Q: What does GGA-PBEsol give for CsCuVN2 [P-4m2]?
A: The density is 5.488 g/cm³, the mean distance to the nearest neighbour is 2.184 Å, the lattice constant a is 3.513 Å, the lattice constant c is 6.754 Å and the mean distance from the Cs site to its 10 nearest neighbours is 3.299 Å.

Q: What does LDA give for Cu5Co3 [Im-3m] (remark: doubtful: it includes the strain energy of another functional's geometry)?
A: The formation energy is 0.3 eV/atom.

Task: estimate the PET-OMAD-S (machine-learned potential) result for ordered Sn0.5Ge0.25Si0.25 [P3m1] ((0001) plane strained biaxially by +0.75%).
Answer: volume 28 Å³/atom

Task: estimate the GGA-PBE result for AsTaO4 [Cmmm].
Answer: volume 12 Å³/atom

Task: estimate the PET-MAD-S 1.6 (machine-learned potential) result for Zr4CdGeC2 [P-6m2].
Answer: elastic constant C44 38.20 GPa

Experiment gives unstrained GaSb (zinc blende, F-43m) a highest zone-centre phonon of 225.6 cm⁻¹ (Raman scattering).
Task: estimate the GGA-PBE result for GaSb (gallium(III) antimonide) ((001) biaxial strain, ε∥ = +2%, ε⊥ = 0) (remark: without LO-TO splitting).
Answer: highest zone-center phonon frequency 201 cm-1

Q: What does GGA-PBEsol give for MnFeNi6 [P4/mmm]?
A: The volume is 11 Å³/atom.

Q: What does GGA-PBEsol give for InGa2As2Sb [Imm2] ((001) plane strained biaxially by -1%)?
A: The energy relative to the unstrained cell is 1.472 meV/atom and the mean in-plane stress, positive in tension is -0.908 GPa.

Task: estimate the GGA-PBEsol result for ordered LiBr0.5Cl0.5 [Fd-3m].
Answer: energy relative to the P4/mmm order -5.742 meV/atom

Task: estimate the GGA-PBE result for TaNbSe3 [P2_1/m] (uniaxial [010] strain of +3%, laterally clamped).
Answer: mean distance to the nearest neighbour 2.592 Å, shortest distance from Ta to its first shell of neighbours 2.534 Å and longest distance from Ta to its first shell of neighbours 2.752 Å

Task: estimate the GGA-PBEsol result for CsCl-type caesium auride [Pm-3m] (P = 4 GPa).
Answer: hole mass (harmonic mean over directions) 0.061 m_e

In the lab, MgH2 (P42/mnm) shows a volume of 10.27 Å³/atom (diffraction).
Task: estimate the GGA-PBEsol result for gamma-magnesium dihydride [Pbcn] (initial space group Pca2_1).
Answer: volume 10 Å³/atom

Task: estimate the GGA-PBE result for WGeSi [Cm].
Answer: density of states within about 0.2 eV of the Fermi level 0.180 states/eV per atom

Task: estimate the rigid-ion Morse (force field) result for SrFe2TiO6 [R3].
Answer: elastic constant C44 69.37 GPa, Poisson's ratio (Hill average) 0.304, longitudinal speed of sound in a polycrystal 7.320 km/s, transverse speed of sound in a polycrystal 3.888 km/s and elastic Debye temperature 574.9 K

In experiments on SnO2 (P42/mnm), the electron mass is 0.3 m_e (density-of-states).
Task: estimate the GGA-PBEsol result for SnO2 (tin(IV) oxide) [P4_2/nmc].
Answer: mean electron effective mass 0.15 m_e

Task: estimate the rev-vdW-DF2 result for alpha-elemental tin [Fd-3m] (remark: doubtful).
Answer: density of states within about 0.2 eV of the Fermi level 0.087 states/eV per atom

Task: estimate the r2SCAN+rVV10 result for WSnS3Te [P21/m].
Answer: formation energy -0.3 eV/atom

In the lab, HfN (Fm-3m) shows a volume of 11.53 Å³/atom (diffraction).
Task: estimate the GGA-PBEsol result for rocksalt hafnium(III) nitride.
Answer: volume 11 Å³/atom

Task: estimate the HSE06@PBE result for Ga5AlP6 [P3m1].
Answer: computed smallest direct gap 2.562 eV

Q: What does r²SCAN give for YScIn2N4 [Cm] (+1% biaxial strain in the (100) plane)?
A: The volume is 13 Å³/atom.

Task: estimate the GGA-PBEsol result for Al4P2AsSb [Pmm2] (-2% biaxial strain in the (010) plane) (remark: doubtful: the gap is so narrow that the bands may be inverted).
Answer: mean electron effective mass 0.28 m_e

Q: What does GGA-PBEsol give for BaIn2Al2 [Imm2] ((001) plane strained biaxially by +1.2%)?
A: The volume is 26 Å³/atom.

Q: What does PET-MAD-S 1.6 (machine-learned potential) give for Ti3Nb3Al2C4 [P3m1] (-1% axial strain in the [11-20] direction)?
A: The energy relative to the unstrained cell is 1.322 meV/atom and the uniaxial stress, positive in tension is -3.271 GPa.

Q: What does LDA (VWN) give for GaBi (gallium bismide) [P4/mmm] (fixed GaSb cell)?
A: The computed band gap is 0.0 eV.

Q: What does GGA-PBEsol give for LaTaCl8 [P2] (remark: doubtful: it includes the strain energy of another functional's geometry)?
A: The formation energy is -1.8 eV/atom.

Task: estimate the HSE result for In3GaSe2S2 [P3m1].
Answer: computed band gap 1.3 eV

Q: What does GGA-PBE give for GeSi3O8 [P3m1]?
A: The hole mass (harmonic mean over directions) is 1.792 m_e.

Task: estimate the LDA result for AlB2-type scandium diboride [P6/mmm] (+2% axial strain in the [11-20] direction).
Answer: density of states within about 0.2 eV of the Fermi level 0.309 states/eV per atom and mean Fermi velocity 5.932 10⁵ m/s

Task: estimate the r²SCAN result for InGa2Al2As5 [Cm] (+2% biaxial strain in the (001) plane).
Answer: volume 24 Å³/atom

Task: estimate the r2SCAN+rVV10 result for VWN2 [P4/mmm].
Answer: net magnetic moment 0.3 μB/atom

Task: estimate the PW91 result for Na2NbBiO6 [R-3].
Answer: hole mass (harmonic mean over directions) 3.937 m_e

Task: estimate the GGA-PBE result for B2 CuZr ((111) plane strained biaxially by +2%).
Answer: mean Fermi velocity 2.891 10⁵ m/s